{"compound": "rhombohedral iron(III) fluoride", "method": "PBEsol", "unit-cell edge length a [Å]": 5.201, "length of lattice vector c [Å]": 13.42, "ρ_calc [g cm⁻³]": 3.577, "avg. NN distance r_NN [Å]": 1.935, "smallest first-neighbour distance of fluorine [Å]": 1.935, "maximum distance from F to its first-shell neighbors [Å]": 1.935, "measured": "a = 5.196, c = 13.33 Å (VF3 type), density 3.52 g/cm³ (D0_12)"}
{"compound": "monoclinic CoCu₂Al", "space_group": "P2/m", "method": "PBE", "unit-cell edge length a [Å]": 4.069, "cell length b [Å]": 2.841, "length of lattice vector c [Å]": 4.223, "ρ_calc [g cm⁻³]": 7.343, "avg. NN distance r_NN [Å]": 2.481, "interaxial angle β in the conventional cell [deg]": 99.35}
{"compound": "CuAlTe2", "space_group": "P3m1", "system": "-1% biaxial strain in the (0001) plane", "method": "PBEsol", "unit-cell edge length a [Å]": 4.192, "length of lattice vector c [Å]": 7.001, "ρ_calc [g cm⁻³]": 5.389, "avg. NN distance r_NN [Å]": 2.540, "smallest first-neighbour distance of aluminum [Å]": 2.550, "maximum distance from Al to its first-shell neighbors [Å]": 2.706, "measured": "unstrained CuAlTe2 (chalcopyrite, I-42d): density 5.5 g/cm³"}
{"compound": "In2GaAs2Sb", "space_group": "Imm2", "system": "-1.5% biaxial strain in the (001) plane", "method": "PBE", "unit-cell edge length a [Å]": 4.306, "cell length b [Å]": 4.328, "length of lattice vector c [Å]": 18.88, "ρ_calc [g cm⁻³]": 5.391, "avg. NN distance r_NN [Å]": 2.628, "smallest first-neighbour distance of arsenic [Å]": 2.551}
{"compound": "SnSb", "space_group": "P4/mmm", "system": "-0.75% uniaxial strain along [110]", "method": "PBE", "unit-cell edge length a [Å]": 3.085, "length of lattice vector c [Å]": 6.230, "ρ_calc [g cm⁻³]": 6.734, "avg. NN distance r_NN [Å]": 3.085, "smallest first-neighbour distance of antimony [Å]": 3.085, "maximum distance from Sb to its first-shell neighbors [Å]": 3.115, "measured": "unstrained SnSb (phase not stated): density 6.94 g/cm³"}
{"compound": "tetragonal PbSrNb₂O₆", "space_group": "P4/mmm", "system": "+1.2% biaxial strain in the (001) plane", "method": "r2SCAN", "unit-cell edge length a [Å]": 4.091, "length of lattice vector c [Å]": 8.053, "ρ_calc [g cm⁻³]": 7.103, "avg. NN distance r_NN [Å]": 2.194, "smallest first-neighbour distance of lead [Å]": 2.893, "maximum distance from Pb to its first-shell neighbors [Å]": 2.901}
{"compound": "tetragonal ordered Sn₀.₁₂₅Ge₀.₁₂₅Si₀.₇₅", "space_group": "P4̄2m", "system": "at 1 GPa", "method": "PBE", "unit-cell edge length a [Å]": 5.621, "length of lattice vector c [Å]": 5.628, "ρ_calc [g cm⁻³]": 3.360, "avg. NN distance r_NN [Å]": 2.412, "smallest first-neighbour distance of tin [Å]": 2.542, "maximum distance from Sn to its first-shell neighbors [Å]": 2.542}
{"compound": "trigonal CaZn₂P₂", "space_group": "P3̄m1", "system": "-3% uniaxial strain along [0001]", "method": "PBEsol", "unit-cell edge length a [Å]": 4.010, "length of lattice vector c [Å]": 6.531, "ρ_calc [g cm⁻³]": 4.251, "avg. NN distance r_NN [Å]": 2.505, "smallest first-neighbour distance of zinc [Å]": 2.415, "maximum distance from Zn to its first-shell neighbors [Å]": 2.464, "measured": "unstrained CaZn2P2 (P-3m1): a = 4.038, c = 6.836 Å (diffraction)"}
{"compound": "K2SeBr6", "space_group": "Fm-3m", "system": "at 3 GPa", "method": "r2SCAN", "unit-cell edge length a [Å]": 10.05, "ρ_calc [g cm⁻³]": 4.159, "avg. NN distance r_NN [Å]": 2.766, "smallest first-neighbour distance of selenium [Å]": 2.541, "maximum distance from Se to its first-shell neighbors [Å]": 2.541, "volume strain ε_V [%]": -11.80, "measured": "K2SeBr6 (K2PtCl6 type, Fm-3m) at ambient pressure: a = 10.36 Å"}
{"compound": "orthorhombic ordered Ta₁.₅Nb₁.₅Ga₂", "space_group": "Amm2", "method": "r2SCAN", "unit-cell edge length a [Å]": 3.500, "cell length b [Å]": 9.738, "length of lattice vector c [Å]": 9.733, "ρ_calc [g cm⁻³]": 11.02, "avg. NN distance r_NN [Å]": 2.567}
{"compound": "tetragonal ZnLiAl", "space_group": "P4mm", "method": "PBEsol", "unit-cell edge length a [Å]": 2.751, "length of lattice vector c [Å]": 6.597, "ρ_calc [g cm⁻³]": 3.303, "avg. NN distance r_NN [Å]": 2.737}
{"compound": "monoclinic zinc metastannate", "space_group": "Cm", "method": "PBE", "unit-cell edge length a [Å]": 13.32, "cell length b [Å]": 3.271, "length of lattice vector c [Å]": 6.218, "ρ_calc [g cm⁻³]": 5.842, "avg. NN distance r_NN [Å]": 1.992, "interaxial angle β in the conventional cell [deg]": 103.1}
{"compound": "monoclinic TaWMo₂N₂", "space_group": "P2₁/m", "system": "-1.5% uniaxial strain along [100]", "method": "PBEsol", "unit-cell edge length a [Å]": 5.997, "cell length b [Å]": 3.065, "length of lattice vector c [Å]": 7.773, "ρ_calc [g cm⁻³]": 13.59, "avg. NN distance r_NN [Å]": 2.140, "smallest first-neighbour distance of tungsten [Å]": 2.150}
{"compound": "AgBiSCl2", "space_group": "Cmcm", "method": "rev-vdW-DF2", "unit-cell edge length a [Å]": 4.012, "cell length b [Å]": 13.69, "length of lattice vector c [Å]": 8.713, "ρ_calc [g cm⁻³]": 5.826, "avg. NN distance r_NN [Å]": 2.654, "measured": "a = 3.971, b = 13.712, c = 8.824 Å (orthorhombic Cmcm, X-ray diffraction, on the paper's own axes)"}
{"compound": "Ga3P2As", "space_group": "Imm2", "system": "-2.4% uniaxial strain along [001]", "method": "PBE", "unit-cell edge length a [Å]": 3.978, "cell length b [Å]": 11.93, "length of lattice vector c [Å]": 5.448, "ρ_calc [g cm⁻³]": 4.445, "avg. NN distance r_NN [Å]": 2.390, "smallest first-neighbour distance of phosphorus [Å]": 2.377}
{"compound": "orthorhombic CoPdSbAs", "space_group": "Pmm2", "method": "r2SCAN", "remark": "doubtful: two programs disagree under PBEsol", "unit-cell edge length a [Å]": 3.777, "cell length b [Å]": 5.372, "length of lattice vector c [Å]": 6.702}
{"compound": "orthorhombic Na₂ZnMnF₇", "space_group": "Imma", "method": "PBE+U", "unit-cell edge length a [Å]": 7.232, "cell length b [Å]": 10.50, "length of lattice vector c [Å]": 7.740}
{"compound": "trigonal ordered In₀.₂₅Ga₀.₇₅Se", "space_group": "P3m1", "method": "PBE+D3(BJ)", "unit-cell edge length a [Å]": 3.837, "length of lattice vector c [Å]": 32.16, "ρ_calc [g cm⁻³]": 5.183, "avg. NN distance r_NN [Å]": 2.517}
{"compound": "Pb3ZrTi2O9", "space_group": "Pmm2", "method": "r2SCAN", "unit-cell edge length a [Å]": 3.979, "cell length b [Å]": 11.83, "length of lattice vector c [Å]": 4.321, "ρ_calc [g cm⁻³]": 7.777, "avg. NN distance r_NN [Å]": 2.024}
{"compound": "CoNiSi2", "space_group": "Pmc21", "system": "at 9 GPa", "method": "PBE", "unit-cell edge length a [Å]": 3.038, "cell length b [Å]": 5.768, "length of lattice vector c [Å]": 5.212, "ρ_calc [g cm⁻³]": 6.320, "avg. NN distance r_NN [Å]": 2.252, "smallest first-neighbour distance of nickel [Å]": 2.275}
{"compound": "epsilon-Ag3Sn", "space_group": "Pmmn", "system": "+1.5% uniaxial strain along [100]", "method": "PBE", "unit-cell edge length a [Å]": 4.962, "cell length b [Å]": 6.047, "length of lattice vector c [Å]": 5.202, "ρ_calc [g cm⁻³]": 9.412, "avg. NN distance r_NN [Å]": 2.968, "smallest first-neighbour distance of silver [Å]": 2.960, "measured": "Ag3Sn (Pmmn): a = 4.78, b = 5.968, c = 5.184 Å (diffraction, on the paper's own axes); unstrained Ag3Sn (Pmmn): density 9.83 g/cm³ (aged filings)"}
{"compound": "trigonal SnPt₂S₆", "space_group": "P3̄m1", "method": "PBE+D3(BJ)", "unit-cell edge length a [Å]": 3.601, "length of lattice vector c [Å]": 15.32, "ρ_calc [g cm⁻³]": 6.766, "avg. NN distance r_NN [Å]": 2.453, "smallest first-neighbour distance of tin [Å]": 2.565, "maximum distance from Sn to its first-shell neighbors [Å]": 2.565}
{"compound": "tetragonal ordered Ba₀.₅Ca₀.₅NbO₃", "space_group": "P4/mmm", "system": "at 10 GPa", "method": "r2SCAN", "unit-cell edge length a [Å]": 3.986, "length of lattice vector c [Å]": 7.958, "ρ_calc [g cm⁻³]": 6.030, "avg. NN distance r_NN [Å]": 2.141, "mean distance between the calcium site and the 12 closest atoms [Å]": 2.774}
{"compound": "tetragonal Cu₂NF", "space_group": "P4̄m2", "system": "+1.2% uniaxial strain along [110]", "method": "PBE", "unit-cell edge length a [Å]": 2.945, "length of lattice vector c [Å]": 5.597, "ρ_calc [g cm⁻³]": 5.478, "avg. NN distance r_NN [Å]": 1.962, "smallest first-neighbour distance of nitrogen [Å]": 1.885, "maximum distance from N to its first-shell neighbors [Å]": 1.885}
{"compound": "CrVO4-type ferric phosphate", "system": "+2% biaxial strain in the (001) plane", "method": "PBE", "unit-cell edge length a [Å]": 5.413, "cell length b [Å]": 8.079, "length of lattice vector c [Å]": 6.358, "ρ_calc [g cm⁻³]": 3.603, "avg. NN distance r_NN [Å]": 1.616, "smallest first-neighbour distance of oxygen [Å]": 1.539, "measured": "FePO4 (Cmcm): a = 5.231, b = 7.774, c = 6.333 Å (neutron powder diffraction, on the paper's own axes); FePO4 (ε, Cmcm): density 3.86 g/cm³ (average of three determinations, metastable high-pressure phase, crystal structure)"}
{"compound": "hexagonal Ti₃V₂Ge₃", "space_group": "P6₃/mcm", "system": "+0.8% uniaxial strain along [0001]", "method": "r2SCAN", "unit-cell edge length a [Å]": 7.423, "length of lattice vector c [Å]": 5.073, "ρ_calc [g cm⁻³]": 6.357, "avg. NN distance r_NN [Å]": 2.555, "smallest first-neighbour distance of vanadium [Å]": 2.536, "maximum distance from V to its first-shell neighbors [Å]": 2.612}
{"compound": "monoclinic ordered Sn₀.₁Ge₀.₆Si₀.₃", "space_group": "Cm", "system": "-1.2% uniaxial strain along [100]", "method": "PBEsol", "unit-cell edge length a [Å]": 13.15, "cell length b [Å]": 4.018, "length of lattice vector c [Å]": 9.839, "ρ_calc [g cm⁻³]": 4.669, "avg. NN distance r_NN [Å]": 2.415, "smallest first-neighbour distance of germanium [Å]": 2.377}
{"compound": "cubic double perovskite Ba₂CaMoO₆", "method": "PBE", "unit-cell edge length a [Å]": 8.456, "ρ_calc [g cm⁻³]": 5.567, "avg. NN distance r_NN [Å]": 2.183, "smallest first-neighbour distance of barium [Å]": 2.995, "maximum distance from Ba to its first-shell neighbors [Å]": 2.995, "measured": "a = 8.378 Å (cubic rock-salt-ordered double perovskite, 300 K, synchrotron X-ray and TOF neutron powder diffraction)"}
{"compound": "rhombohedral AlBP₂", "space_group": "R3m", "method": "LDA", "unit-cell edge length a [Å]": 3.487, "length of lattice vector c [Å]": 17.77, "ρ_calc [g cm⁻³]": 2.655, "avg. NN distance r_NN [Å]": 2.066}
{"compound": "orthorhombic Cu₄PdNiSn₂", "space_group": "Pmm2", "system": "-2% biaxial strain in the (001) plane", "method": "PBEsol", "unit-cell edge length a [Å]": 4.228, "cell length b [Å]": 5.287, "length of lattice vector c [Å]": 4.899, "ρ_calc [g cm⁻³]": 9.958, "avg. NN distance r_NN [Å]": 2.576, "smallest first-neighbour distance of palladium [Å]": 2.649}
{"compound": "trigonal SrCdZnAs₂", "space_group": "P3m1", "system": "+1% biaxial strain in the (0001) plane", "method": "PBEsol", "unit-cell edge length a [Å]": 4.363, "length of lattice vector c [Å]": 7.216, "ρ_calc [g cm⁻³]": 5.796, "avg. NN distance r_NN [Å]": 2.739, "smallest first-neighbour distance of strontium [Å]": 3.127, "maximum distance from Sr to its first-shell neighbors [Å]": 3.137}
{"compound": "orthorhombic CaPbZr₂O₆", "space_group": "Amm2", "method": "PBEsol", "unit-cell edge length a [Å]": 4.088, "cell length b [Å]": 8.098, "length of lattice vector c [Å]": 8.311, "ρ_calc [g cm⁻³]": 6.346, "avg. NN distance r_NN [Å]": 2.116, "smallest first-neighbour distance of zirconium [Å]": 1.993}